Calculated properties

perturbation theory (r²SCAN) gives Pb7Bi4Te11Se2 [P-1] (temperature: 600, bands: hse06, carriers: electrons, doping: 19) an AMSET input high-frequency relative permittivity of 22.5.
r²SCAN predicts that Li3LaBi2Te2O12 [I4_1/acd] has a shear modulus G of 50 GPa and a modulus of elasticity in tension of 130 GPa.
r²SCAN+rVV10 predicts that SiAs2S4 [C2] has a shear modulus G of 9 GPa and a modulus of elasticity in tension of 23 GPa.
r²SCAN predicts that La4OsCI2 [P-3m1] has a heat of formation of -0.8 eV per atom.
r²SCAN, with HSE06's ε∞ gives Gd4W4SiO20 [I41/a] a highest phonon frequency at Γ with the non-analytical term correction of 959 cm⁻¹ and a spectral width with ε′ < 0 between 770 and 1250 cm⁻¹ of 79 cm⁻¹.
r²SCAN+U predicts that CuAuAl2O4 [P-6m2] has a calculated minimum vertical gap between the valence and conduction bands of 2.40 eV.
r²SCAN predicts that Sc5HfN5 [C2/m] has a phonon-limited resistivity at room temperature along the most conductive direction (r2SCAN) of 18.36 μΩ·cm.
optB86b-vdW predicts that RuN2O2F4 [C2/m] has a heat of formation of -0.9 eV per atom.
r²SCAN+rVV10 gives KAu11Ga20 [P-3m1] a volume of 20 Å³/atom.
HSE predicts that Sc2Ti3O9 [Cc] has a calculated electronic band gap of 4.5 eV.
r²SCAN predicts that Cu2HgSiTe2S2 [C2] has a heat of formation of -0.3 eV per atom.
r²SCAN predicts that Zr3GeO8 [I-42m] has an electron band mass of 1.48 m_0.
Boltzmann transport with scattering in proportion to the density of states (r²SCAN's bands fitted to HSE06's, with spin-orbit coupling) predicts that LuCu4Sc3O4Se4 [P4mm] (temperature: 600, bands: hse06, doping: 21) has a Seebeck coefficient α with DOS-proportional scattering at an n-type doping level of 10²¹ cm⁻³ and 600 K of -69 μV/K and a Seebeck coefficient at 600 K and a hole concentration of 10²¹ cm⁻³ with a scattering rate proportional to the density of states of 92 μV/K.
GGA-PBEsol predicts that the (110) surface of Ga2OF4 [Cc] (remark: may be polar) has a surface energy per unit area of 0.8 J/m².
DD-RSH-CAM with spin-orbit coupling gives SnGe2N4 [R-3m] a calculated electronic band gap of 3.4 eV.
r²SCAN+rVV10 gives InSiPS [Pmn2_1] a net spin moment of 0.0 Bohr magnetons per atom.
r²SCAN predicts that MgBe2O3 [Cmc21] has a net spin moment of 0.0 Bohr magnetons per atom.
r²SCAN gives a (100)-oriented surface of calcium silicon nitride (CaSiN2) [Pna2_1] a VBM depth below vacuum of 3.5 eV.
r²SCAN gives Ta3Mo4Sb [R3] a heat of formation of 0.0 eV per atom.
r²SCAN predicts that the (130) surface of Gd2Mn2Ni5Cu3 [Cmcm] has a surface energy per unit area of 1.8 J/m².
As measured, TlInSe2 (I4/mcm) has an electron mobility of 225 cm²/(V s). AMSET without the carriers' screening of phonons (r²SCAN's bands fitted to HSE06's, with spin-orbit coupling) predicts that TlInSe2 [R3m] (temperature: 300, bands: hse06, carriers: electrons, doping: 19) has an electron mobility at room temperature (AMSET) of 93 cm² V⁻¹ s⁻¹, an electron mobility μe at room temperature along the second-highest-mobility axis (AMSET) of 76 cm² V⁻¹ s⁻¹, a relative contribution of polar optical phonons to electron scattering in the pure crystal at room temperature of 99 %, an inverse electron lifetime due to polar phonons in the impurity-free crystal at room temperature of 73.5 per ps, an AMSET-calculated mobility at room temperature for an electron concentration of 10¹⁹ cm⁻³ of 81 cm² V⁻¹ s⁻¹ and an AMSET n-type conductivity at room temperature for n = 10¹⁹ cm⁻³ of 131 S/cm.
r²SCAN+rVV10 predicts that a (010)-oriented SiNOF5 surface [P1] (remark: may be polar) has a surface energy per unit area of 0.3 J/m².
Experiment gives CaCl2O2 (Ccce) a volume of 10.39 Å³/atom (diffraction). r²SCAN+rVV10 gives CaCl2O2 [P-3m1] a volume of 19 Å³/atom.
r²SCAN predicts that Sr2Hf3O8 [C2/m] has a heat of formation of -3.6 eV per atom.